TaAl3 in P4/mmm by WC → D(E) averaged from about 0.2 eV below to about 0.2 eV above E$_{F}$ 0.413 states/eV per atom, avg. Fermi velocity v$_{F}$ 5.903 10⁵ m/s
wurtzite ZnSe in P63mc, +1% biaxial strain in the (0001) plane by PET-MAD-S 1.6 (machine-learned potential) → average volume per atom 23.1 Å³ per atom; vs observed: unstrained ZnSe (P63mc): volume = 22.39 Å³/atom (diffraction)
tetragonal MgMn$_{2}$F$_{8}$ in I422, No. 97 by PBE+U → magnetization M 0.00 μB per atom
germanium(II) selenide (GeSe), two-dimensional (2D) nanosheet, biaxial in-plane strain ε = +3% by DFT (PBE) → ionization potential 4.94 eV
CuAu-ordered AISe in P$\bar{4}$m2, No. 115, +3% isotropic strain within the (110) plane by r2SCAN+rVV10 → average volume per atom 27.8 Å³ per atom; vs observed: unstrained AgInSe2 (I-42d): volume = 27.27 Å³/atom (diffraction)
MgZnSn4O10 in Amm2, +2% biaxial strain in the (001) plane, other dimensions held by DFT (r2SCAN) → m$_{e}$* 0.26 m₀
monoclinic MoV$_{3}$O$_{8}$ in Cm, No. 8 by DFT (r2SCAN) → average volume per atom 11.4 Å³ per atom
gamma-SnF2 in P41212, -1% biaxial strain in the (001) plane by PET-OMat-S (machine-learned potential) → strain energy per atom 0.311 meV atom⁻¹, average in-plane stress (tensile positive) -0.258 GPa